Cd4SSeTe2 in #160, (0001)-plane biaxial strain: +0.5% / HSE06 hybrid DFT / calculated direct band gap 0.935 eV / total energy per atom referenced to zero strain 0.383 meV/atom / half-trace of the in-plane stress tensor (compression negative) 0.394 GPa
C54 TiSi2 in Fddd, -1.2% uniaxial strain along [100] / MACE-MPA-0 (machine-learned potential) (remark: without LO-TO splitting) / top zone-centre optical mode 386 cm⁻¹
Li5PS in P4/mmm, +0.8% uniaxial strain along [001] / r²SCAN+D3(BJ)-ATM / volume per atom 14 Å³/atom
ordered In0.5Ga0.5N in #156, under uniaxial strain of -3% in the [0001] direction / HSE06 hybrid DFT / volume per atom 13 Å³/atom
NbVN2 in Pmm2, 3 + 3 superlattice / DFT (PBEsol) (remark: doubtful) / ρ(300 K) 37 μΩ-cm
Sb4Se3 in #166, under uniaxial strain of -2% in the [1-100] direction / r²SCAN+D3(BJ) (remark: without LO-TO splitting) / top zone-centre optical mode 203 cm⁻¹
Ga3AlP2Sb2 in #156 / PET-OMat-S (machine-learned potential) (remark: without LO-TO splitting) / top zone-centre optical mode 400 cm⁻¹
NbNiGe in #186 / r²SCAN+rVV10 / DOS near E_F (about ±0.2 eV) 0.539 states/eV per atom
V2TaSi2 in #127 / PBEsol+DMFT / largest persistent d-electron local moment in the paramagnet 0.209 Bohr magnetons / instantaneous d-shell moment (maximum over sites) 1.819 Bohr magnetons / quasiparticle mass enhancement 1/Z 1.198
CdHg2TeSSe in #4 / HLE17 / calculated direct band gap 0.566 eV
A15 V3Pt in Pm-3n, +2.4% biaxial strain in the (001) plane / CHGNet 0.3.0 (machine-learned potential) / min. optical phonon freq. at Γ (imag. as negative) 36.93 cm⁻¹
HgBe4SSe4 in #160 / PET-OMAD-S (machine-learned potential) / bulk modulus 69 GPa
Ta2V3C2N3 in #156 / r2SCAN meta-GGA / E_form -0.9 eV/atom
Pb2Fe2OS2F2 in #139, in the Ba2Fe2OS2F2 lattice / HSE06 hybrid DFT / net spin moment 0.9 Bohr magnetons per atom
iron palladium in #141, (001)-plane biaxial strain: +1% / LAK / DOS near E_F (about ±0.2 eV) 0.851 states/eV per atom / average Fermi velocity 3.166 10⁵ m/s / spin polarization near the Fermi level -73.86 % / largest single-site spin moment (m_max) 3.296 Bohr magnetons; vs measured: unstrained FePd (CuAuI type, P4/mmm): ordered moment 2.85 μB (for Fe)
ordered Mo0.25W0.75S3 in #75 / r²SCAN+D3(BJ) / reciprocal of the direction-averaged inverse hole effective mass 1.639 m0 / frequency of the highest optical mode at Γ in the computed cell 561.8 cm⁻¹
Ba3MgC4N8 in R-3m / N12-SX / calculated electronic band gap 3.7 eV
MgSc2Ga in #123 / DFT-LDA / calculated electronic band gap 0.0 eV
titanium monotelluride in #187 / vdW-DF2 / volume per atom 24 Å³/atom; vs measured: TiTe (P63/mmc): volume 20.34 Å³/atom (diffraction)
Na2TaBiO6 in #225 / MACE-MPA-0 (machine-learned potential) / min. optical phonon freq. at Γ (imag. as negative) -138.2 cm⁻¹
4H-germanium, under uniaxial strain of -0.8% in the [11-20] direction / SG4 / total energy per atom referenced to zero strain 0.540 meV/atom / uniaxial stress (tension positive) -0.932 GPa
ordered Mg0.8Zn0.2Se in #160 / HSE06 hybrid DFT / electron effective mass 0.19 m0
Ca4Si2SeS7 in #6 / r²SCAN+D3(BJ) (remark: doubtful) / electron effective mass 1.02 m0
SrHfF6 in R-3m / DFT (PBEsol) / electron effective mass 0.64 m0